PET-MAD-S 1.6 (machine-learned potential) predicts that N2 Nb1 Ta1 (P3m1) has an elastic stiffness coefficient c<sub>44</sub> of 36.66 GPa, a polycrystalline Poisson's ratio ν (Hill average) of 0.386, a longitudinal wave velocity of the polycrystalline aggregate of 5.752 km/s, an isotropic aggregate V<sub>S</sub> of 2.476 km/s and a Debye temperature (elastic) of 354.7 K.
DFT (LDA) gives Ga1 Mn3 (P6<sub>3</sub>/mmc) (at 6 gigapascals) (remark: not the ground state; doubtful) a magnetocrystalline anisotropy energy E<sub>MCA</sub> (positive favors an easy axis) of -0.146 meV/atom, a K<sub>u</sub> of -2.177 MJ/m³ and an orbital part of the moment on the most strongly magnetic element of 0.007 μ_B. When Ga1 Mn3 (D0_22, I4/mmm) at ambient pressure is measured, the magnetic anisotropy constant is 1 MJ/m³ (298 K).
MACE-MPA-0 (machine-learned potential) gives Al3 Ni2 Pt1 (Cmmm) a heat of formation of -0.74 eV/atom.
OFR2 gives Ge1 Sb1 Zr6 (Pm-3) an atomic volume of 20.9 Å3/atom.
PET-OMAD-S (machine-learned potential) predicts that Pb5 Se1 Sn1 Te5 (Cm) has a lowest q = 0 optical phonon frequency ν<sub>opt</sub> (minus sign if imaginary) of 29.55 cm-1.
DFT (LDA) gives Co1 Pt1 (P-3m1) (remark: doubtful) a magnetocrystalline anisotropy energy E<sub>MCA</sub> (positive favors an easy axis) of 0.075 meV/atom and a K<sub>u</sub> of 0.923 MJ/m³. In experiments on Co1 Pt1 (L1_0, P4/mmm), the magnetic anisotropy constant is 4.9 MJ/m³ (300 K, uniaxial Ku).
DFT-HSE06 gives Hf1 Lu2 O6 Sr1 (R-3) (biaxially strained by -2% in the (0001) plane) an atomic volume of 14.5 Å3/atom.
GLLB-SC gives Cl9 Cs4 I3 Pb4 (Pm) (+3% (100) biaxial strain, out-of-plane dimension fixed) a calculated electronic band gap of 4.62 eV.
DFT-r2SCAN predicts that C1 Nb3 (Cmcm) has an electronic DOS in a window of about ±0.2 eV centered on the Fermi energy of 0.447 states/eV per atom.
OFR2 predicts that RuAl5 (P4/mmm) has an atomic volume of 15.2 Å3/atom.
DFT-r2SCAN predicts that Fe2 Ni1 Se4 (C2/m) (remark: doubtful) has an atomic volume of 17.8 Å3/atom.
DFT-PBEsol gives CaC2-III (C2/m) (remark: doubtful) a harmonic average of the effective mass of holes over crystal directions of 2.312 mₑ.
HSE06+D3 predicts that C12H12S4 (C2/m) (at 4.5 GPa) has a calculated smallest valence-to-conduction band gap at the same k-point of 2.744 eV.
MS2 gives Cd3 Mg1 S2 Te2 (Pmm2) (biaxially strained by +1.6% in the (100) plane) (remark: doubtful) a harmonic average of the effective mass of holes over crystal directions of 0.343 mₑ.
optPBE-vdW predicts that Cu1 Pd2 Sn4 (C2/m) has an atomic volume of 21.9 Å3/atom.
rVV10 predicts that As1 Bi1 Te3 (R3m) (remark: doubtful: the gap is so narrow that the bands may be crossed or inverted) has a calculated electronic band gap of 0.12 eV.
DFT-HSE06 predicts that MAX-phase Ti<sub>2</sub>GaN ([0001] axis strained uniaxially by +1.5%) has an electronic DOS in a window of about ±0.2 eV centered on the Fermi energy of 0.302 states/eV per atom, an energy relative to the unstrained structure of 2.083 meV/atom and a uniaxial stress σ (positive in tension) of 3.862 GPa.
DFT-HSE06 predicts that Ge1 Sc2 Si3 (Pm) has an electronic DOS in a window of about ±0.2 eV centered on the Fermi energy of 0.307 states/eV per atom.
DFT-PBEsol gives Ba2AlGaSn2H2 (P3m1) (+1.5% uniaxial strain along [0001]) an average electron effective mass of 0.07 mₑ.
r2SCAN+D3(BJ) predicts that N2 O2 Pt1 (R-3m) ([1-100] axis strained uniaxially by -1.2%) has a cell length a of 3.119 Å, a density of 6.328 g/cc, a mean nearest-neighbour distance of 1.661 Å, a shortest Pt–neighbor distance in the first coordination shell of 2.030 Å, a longest Pt–neighbour distance in the first coordination sphere of 2.037 Å and a strain averaged over the two transverse directions of 0.382 %.
DFT-r2SCAN gives Al1 Ni6 Te2 (I4mm) an atomic volume of 14.3 Å3/atom.
AM05 predicts that V<sub>2</sub>GaC MAX phase has a heat of formation of -0.58 eV/atom.
MACE-MPA-0 (machine-learned potential) predicts that La4Y4SnGe3S2 (Amm2) has a heat of formation of -0.98 eV/atom.
DFT-HSE06 predicts that SnSb (R3m) has a calculated electronic band gap of 0.00 eV. Experimentally, SnSb (alloy, R-3m) has a band gap of 0 eV (metallic, no gap).